With r2SCAN+rVV10, we obtain for calcium hydroxide-II a formation energy per atom of -2.04 eV/atom. Experiment gives Ca(OH)2 (P-3m1) a formation enthalpy of -986.09 kJ/mol, or -2.044 eV/atom (single crystal, 298.15 K, solution calorimetry).

With rev-vdW-DF2, we obtain for GeSi2As3 (C2/m) a net magnetization of 0.00 μB/atom.

With r²SCAN, we obtain for the (100) surface of Fe3Pt4Al intermetallic (P4/mmm) a γ_surf of 2.10 J/m².

With r²SCAN, we obtain for RaF2 (Fm-3m) a D_calc of 6.72 g/cm3, an energy above the convex hull of competing phases of -824 meV/atom and an atomisation energy per atom of 5.15 eV/atom. Experiment gives RaF2 (Fm-3m) a density of 6.75 g/cm³ (C1).

Calculations on cadmium beryllium sulfide (Cd3BeS4) (I-42m) with r2SCAN+rVV10 yield a net magnetization of 0.00 μB/atom.

Calculations on BaSrSiSe4 (P2_1/m) with r2SCAN+rVV10 yield a formation energy per atom of -1.65 eV/atom.

With r²SCAN, we obtain for barium phosphide (Ba3P4) (Fdd2) a net magnetization of 0.00 μB/atom.

Calculations on Ag2CdGeTe2Se2 (C2) with r2SCAN+rVV10 yield a formation energy per atom of -0.25 eV/atom.

Calculations on the (103) surface of HfVMo (Imma) with r²SCAN yield a γ_surf of 2.57 J/m².

Calculations on the (111) surface of spinel MgV2O4 (Fd-3m) with r²SCAN yield a γ_surf of 1.77 J/m².

Calculations on alpha-lithium hexafluorovanadate(III) with r2SCAN+U yield a volume per atom of 10.0 Å³/atom. When Li3VF6 (C2/c) is measured, the volume is 10.46 Å³/atom (diffraction).

Calculations on yttrium molybdenum oxide (YMoO3) (Pnma) (gap: HSE06, wavelength: 589, thickness: 500) with r2SCAN+U with independent particles and HSE06's gap, at long wavelengths yield a static refractive index in the independent-particle approximation of 2.26 and an IPA birefringence Δn(0) in the static limit of 0.084.